First-principles data

| Crystal | Space group | Case | Functional | Remark | Result | experimental value |
|---|---|---|---|---|---|---|
| sodium niobate | Amm2 | -3% uniaxial strain parallel to [010] | WC | doubtful | mh* (harmonic average over directions) 1.587 mₑ | - |
| rutile iron(II) fluoride | P42/mnm | - | r2SCAN meta-GGA | - | V/N 12.0 Å³/atom | volume = 12.16 Å³/atom (diffraction) |
| molybdenum trioxide | Cmcm | - | DFT-LDA | - | formation energy per atom -2.33 eV/atom | MoO3 (Pnma): formation enthalpy = -180 kcal/mol |
| In4GaAlP6 | Pm | -3% uniaxial strain along [100] | HSE06@PBE | - | calculated band-gap energy 1.50 eV | - |
| Nb | Im-3m | - | MS2 | - | V/N 17.8 Å³/atom | volume = 17.98 Å³/atom (diffraction) |
| As2S3 | - | sheet | GLLB-SC | - | conduction-band effective mass 0.93 mₑ | - |
| anti-CdCl2-type cesium oxide | R-3m | ε_biax = +1% in the (0001) plane | TASK | - | calculated Eg^dir 3.904 eV | unstrained Cs2O (R-3m): smallest direct gap = 2.2 eV (powder, 4.2 K, optical absorption) |
| ZrSiTe | P4/nmm | - | r2SCAN+rVV10 | doubtful: it relaxed to a cell whose proportions differ from the given one's by over 8% | V/N 22.7 Å³/atom | volume = 21.66 Å³/atom (295 K, diffraction) |
| AlInS3 | P63/mmc | - | DFT (PBE) | - | a 3.982 angstrom; c lattice constant 15.38 angstrom; volumetric mass density 3.741 g cm⁻³; mean NN distance 2.443 angstrom | - |
| AsFe4Sb | P4mm | ε_biax = -3.6% in the (110) plane | DFT (PBEsol) | - | strain along the (110) plane normal 5.340 % | - |
| body-centered cubic tin | - | - | DFT-LDA | - | V/N 25.5 Å³/atom | Sn (I41/amd): volume = 27.05 Å³/atom (diffraction) |
| elpasolite cesium sodium lanthanum chloride | Fm-3m | - | DFT (PBEsol) | - | calculated band-gap energy 4.99 eV | - |
| CdSeTeZn | Pmm2 | -2% uniaxial strain parallel to [010] | GLLB-SC | - | conduction-band effective mass 0.10 mₑ | - |
| SnC2O6 | C222 | at 2.5 GPa | r2SCAN meta-GGA | - | volumetric mass density 4.364 g cm⁻³; mean NN distance 1.444 angstrom; mean bond length between the C site and its 4 nearest neighbours 1.385 angstrom | - |
| MoTe4W | Pmmn | - | r2SCAN+rVV10 | doubtful: it includes the strain energy of another functional's geometry | formation energy per atom -0.18 eV/atom | - |
| zinc-blende tantalum nitride | F-43m | - | MACE-MPA-0 (machine-learned potential) | - | V/N 12.6 Å³/atom | TaN (P6/mmm): volume = 11.31 Å³/atom (diffraction) |